First-principles data

Q: What does r²SCAN give for monoclinic Y6C2NO3 [C2/m, No. 12]?
A: The V/N is 14.9 Å3/atom.

Q: What does PET-OMat-S (machine-learned potential) give for orthorhombic iron monoaluminide (FeAl) [Imma, No. 74] (+2% biaxial strain in the (001) plane)?
A: The V/N is 12.8 Å3/atom.
Experiment gives unstrained FeAl (Pm-3m) a volume of 12.32 Å³/atom (diffraction).

Q: What does SCAN+rVV10 give for monoclinic GaAlSe3 [Cc, No. 9]?
A: The V/N is 24.8 Å3/atom.

Task: estimate the HISS result for monoclinic CaZn2P [Cm, No. 8].
Answer: V/N 20.6 Å3/atom

Task: estimate the GGA-PBEsol result for rhombohedral Ge5SiN8 [R-3m, No. 166].
Answer: V/N 9.7 Å3/atom

Task: estimate the r²SCAN result for MoNiAs [P-62m].
Answer: V/N 13.4 Å3/atom

Task: estimate the SevenNet-l3i5 (machine-learned potential) result for triclinic ZnInAlSeTe3 [P1, No. 1].
Answer: V/N 31.8 Å3/atom

Q: What does MACE-MPA-0 (machine-learned potential) give for CaY2O4 [Fd-3m]?
A: The V/N is 16.2 Å3/atom.

Task: estimate the PET-MAD-S 1.6 (machine-learned potential) result for monoclinic BeCd3Te3S [Cm, No. 8].
Answer: V/N 28.8 Å3/atom

Task: estimate the PBE0 result for tetragonal In4GaAs5 [I-4, No. 82].
Answer: V/N 27.1 Å3/atom

Q: What does optB88-vdW give for tetragonal LaPtP [I41md, No. 109]?
A: The V/N is 21.5 Å3/atom.

Task: estimate the HSE result for trigonal SrLaNi2Sb2 [P-3m1, No. 164].
Answer: V/N 24.5 Å3/atom

Task: estimate the GGA-PBEsol result for trigonal BaSrAg2As2 [P-3m1, No. 164].
Answer: V/N 25.4 Å3/atom

Task: estimate the TM result for monoclinic V10InGa [C2/m, No. 12] (+2% biaxial strain in the (100) plane).
Answer: V/N 14.2 Å3/atom

Task: estimate the HSE12s result for orthorhombic W3VCN [Imm2, No. 44] (-1.5% biaxial strain in the (010) plane).
Answer: V/N 11.2 Å3/atom

Task: estimate the mBEEF result for cubic MgScIrPt [F-43m, No. 216].
Answer: V/N 15.8 Å3/atom

Q: What does GGA-PBEsol give for Ba2Zn2AsSbF2 [P4mm] (-1.5% uniaxial strain along [100])?
A: The V/N is 21.9 Å3/atom.

Q: What does GGA-PBEsol give for antiperovskite Sr3SnO [Pm-3m]?
A: The V/N is 26.5 Å3/atom.

Q: What does DFT-LDA give for rhombohedral Ge3Si7 [R3m, No. 160] (-0.75% biaxial strain in the (0001) plane)?
A: The V/N is 20.4 Å3/atom.

Q: What does r²SCAN give for GaAl3As2Bi2 [P3m1]?
A: The V/N is 27.3 Å3/atom.

Task: estimate the vdW-DF result for rhombohedral LaInTe2 [R3m, No. 160] (+2% uniaxial strain along [11-20]).
Answer: V/N 41.8 Å3/atom

Task: estimate the PET-OMat-S (machine-learned potential) result for orthorhombic diplatinum silicide (Pt2Si) [Immm, No. 71].
Answer: V/N 14.7 Å3/atom
Experiment gives Pt2Si (I4/mmm) a volume of 15.49 Å³/atom (diffraction).

Q: What does GGA-PBEsol give for tetragonal CaRhN [P42/mmc, No. 131]?
A: The V/N is 15.6 Å3/atom.

Q: What does rVV10 give for monoclinic PbCdBr2I2 [C2/m, No. 12]?
A: The V/N is 36.1 Å3/atom.